Calculations on PbSn4S5 [I4/mmm] (-1% uniaxial strain along [001]) with PBEsol yield an atomic volume of 23.9 Å³ per atom. With PBE, we obtain for tetragonal rutile SnO2 an atomic volume of 12.6 Å³ per atom. In the lab, it shows a volume of 11.92 Å³/atom (diffraction). With rigid-ion Morse (force field), we obtain for Ca2TiSnO6 [P4/mmm] (at 6 GPa) an atomic volume of 11.8 Å³ per atom. With LDA, we obtain for RuNiSi [F-43m] an atomic volume of 13.2 Å³ per atom. Calculations on CuO4I [I-42m] with PBE+D3(BJ) yield an atomic volume of 14.2 Å³ per atom. Calculations on HfV4Bi9 [P4/n] with PBE yield an atomic volume of 25.1 Å³ per atom. Calculations on AlB2P2Sb [P3m1] with PBE yield an atomic volume of 17.0 Å³ per atom. Calculations on Ge9C [Cm] ((010) plane strained biaxially by +1.5%) with PBEsol yield an atomic volume of 20.8 Å³ per atom. With MACE-MPA-0+D3(BJ) (machine-learned potential), we obtain for BiSbTe3 [P3m1] an atomic volume of 32.7 Å³ per atom. Calculations on wurtzite ZnSe [P63mc] with PBE+D3(BJ) yield an atomic volume of 22.7 Å³ per atom. In experiments on ZnSe (P63mc), the volume is 22.39 Å³/atom (diffraction). Calculations on AgTaP2 [R-3m] (at 2.5 GPa) with SevenNet-0 (machine-learned potential) yield an atomic volume of 17.6 Å³ per atom. Calculations on Ge5Si3 [R3m] ((0001) plane strained biaxially by +1.5%) with Tersoff (force field) yield an atomic volume of 22.1 Å³ per atom.